WC gives a neutral missing phosphorus atom (V_P) (site 4 of 4) in In2GaP2As (space group Pm, No. 6) (24-site supercell, all Δμ = 0 relative to the elemental phases) (remark: doubtful: it includes the strain energy of another functional's geometry) a defect formation energy of 2.44 eV.
r2SCAN+rVV10 gives TaRuO4 (space group I41md) a volume of 11.1 Å³ per atom.
r2SCAN predicts that SrSn2As2 (space group R-3m) has a lattice constant a of 4.242 Å and a lattice constant c of 26.97 Å. Experiment gives SrSn2As2 (R-3m) a = 4.204, c = 26.728 Å (quoted from the structure determination of Asbrand et al.).
r2SCAN predicts that intermetallic SrNi2In2 (space group C2/m, No. 12) has a lattice constant a of 10.72 Å, a lattice constant b of 4.128 Å, a lattice constant c of 4.985 Å, a density of 6.758 g/cm³, a mean distance to the nearest neighbour of 2.625 Å and a β of the conventional cell of 104.4 °.
r2SCAN0 gives Lu substituting for In in InGaZnO4 (space group R3m) (1 in 4) a theoretical widest gap near the Fermi level of 4.331 eV and a theoretical gap between filled and empty levels of 4.331 eV. Experimentally, undoped InGaZnO4 (R-3m) has a band gap of 3.27 eV (powder, optical gap).
PBEsol+DMFT predicts that a neutral Ag-on-Cu antisite in AgCuAsO4 (space group I-4) (28-atom cell) has a largest lasting moment of a d shell in the paramagnet of 0.893 μB and a largest instantaneous moment of a d shell of 0.963 μB.
TM predicts that a substitutional oxygen impurity at the nitrogen site (O_N) (next to 4 Sc and 2 Zr) in scandium zirconium nitride Sc3ZrN4 (space group Cmmm, No. 65) (1-in-16 replacement) (remark: doubtful: it includes the strain energy of another functional's geometry) has a substitution energy of -2.16 eV.
r2SCAN+SOC gives a (100)-oriented surface of tantalum vanadium carbide TaV5C4 (space group C2/m, No. 12) (12.3 Å thick film) a density of states within about 0.2 eV of the Fermi level of 0.798 states/eV per atom.
MS-PBEl predicts that a substitutional sulfur impurity at the oxygen site (S_O) in barium strontium ruthenium oxide Ba2SrRuO6 (space group R-3, No. 148) (1-in-18 replacement) (remark: not the ground state; doubtful: it includes the strain energy of another functional's geometry) has a substitution energy of 2.09 eV.
PBEsol predicts that Fe2AlB2 (space group Cmmm) has a volume of 8.9 Å³ per atom. Experiment gives Fe2AlB2 (Cmmm) a volume of 9.28 Å³/atom (diffraction).
r2SCAN gives La2Pd2Si3Ge (space group Amm2, No. 38) a mean distance from Si to its 3 nearest neighbours of 2.459 Å.
PBEsol predicts that U4N4ICl3 (space group I4mm, No. 107) (remark: doubtful) has a density of states within about 0.4 eV of the Fermi level of 1.477 states/eV per atom and a spin polarisation near the Fermi level of 93.03 %.
HSE12 gives intermetallic Sr2Ir3PtGa4 (space group P-4m2, No. 115) a density of states within about 0.4 eV of the Fermi level of 0.269 states/eV per atom.
r2SCAN gives the palladium silver fluoride PdAgF4 (space group C2/m, No. 12) a density of states within about 0.2 eV of the Fermi level of 0.393 states/eV per atom.
r2SCAN gives a neutral Mg-on-Ca antisite (site 2 of 2) in Ca3MgO4 (space group P4/mmm) (32-atom cell, from the pure elements) a defect formation energy of 0.79 eV.
HSE06 gives Sb4SeTe5 (space group Imm2, No. 44) a density of states within about 0.2 eV of the Fermi level of 0.547 states/eV per atom.